DFT results

TaMo2AlB8 [P6/mmm, hexagonal] by PET-OMAD-S (machine-learned potential) -> cell volume per atom 8.7 Å3/atom
Rb4PdPtSe4 [C2/m, monoclinic] by PBEsol -> cell volume per atom 28.6 Å3/atom
RbNaMgSe2 [I-4m2, tetragonal] by r2SCAN -> cell volume per atom 29.0 Å3/atom
CsNaPdH2 [I4mm, tetragonal] by PET-MAD-S 1.6 (machine-learned potential) -> cell volume per atom 22.3 Å3/atom
TeS2 [C2, monoclinic], +3.6% (100) biaxial strain by r2SCAN+D4 -> cell volume per atom 27.9 Å3/atom
ordered Cs1.5Li1.5P [R-3m, rhombohedral] by PET-OMat-S (machine-learned potential) -> cell volume per atom 32.7 Å3/atom
Hf5ZrC2 [C2/m] by PBEsol -> cell volume per atom 17.9 Å3/atom
ZrSe3 [P2_1/m, monoclinic], [010] axis strained uniaxially by -1% by optPBE-vdW -> cell volume per atom 25.0 Å3/atom [measured: unstrained ZrSe3 (P21/m): volume 23.89 Å³/atom (diffraction)]